Computed values

- Rb3Ti3O(PO4)3(P2O7) [Pca2_1]: HSE06+D3 unit cell dimension a 18.168 Å, cell parameter along the b axis 6.277 Å, c-axis length 14.697 Å [measured: a = 18.297, b = 6.304, c = 14.794 Å (orthorhombic, single crystal, 296.15 K, single-crystal XRD, on the paper's own axes)]
- TiS3 (titanium trisulfide) [P2_1/m]: LDA unit cell dimension a 4.838 Å, cell parameter along the b axis 3.333 Å, c-axis length 8.598 Å, interaxial angle β 97.23 degrees [measured: a = 4.968, b = 3.401, c = 8.81 Å (295 K, powder X-ray diffraction, on the paper's own axes)]
- Cs2CrO4 [Pnma]: revPBE unit cell dimension a 8.824 Å, cell parameter along the b axis 6.583 Å, c-axis length 11.874 Å [measured: a = 8.363, b = 6.226, c = 11.135 Å (diffraction, on the paper's own axes)]
- ulexite (NaCaB5O6(OH)6·5H2O): revTPSS unit cell dimension a 6.702 Å, cell parameter along the b axis 8.890 Å, c-axis length 12.942 Å, lattice angle α 105.13 degrees, interaxial angle β 90.35 degrees, angle between the a and b axes 109.54 degrees
- SrMg3SiN4 [I4_1/a]: r2SCAN+rVV10 unit cell dimension a 11.493 Å, c-axis length 13.519 Å [measured: a = 11.495, c = 13.512 Å (293 K, diffraction)]
- FeSi-type osmium monosilicide [P2_13]: OFR2 unit cell dimension a 4.754 Å [measured: a = 4.729 Å]
- hcp erbium metal: revTPSS unit cell dimension a 3.531 Å, c-axis length 5.484 Å [measured: a = 3.559, c = 5.585 Å (hcp, 297 K)]
- NiO [Fm-3m]: PBE+D3 (remark: D3 may have made this false) unit cell dimension a 4.170 Å [measured: a = 4.177 Å (rock salt, 299 K, X-ray diffraction)]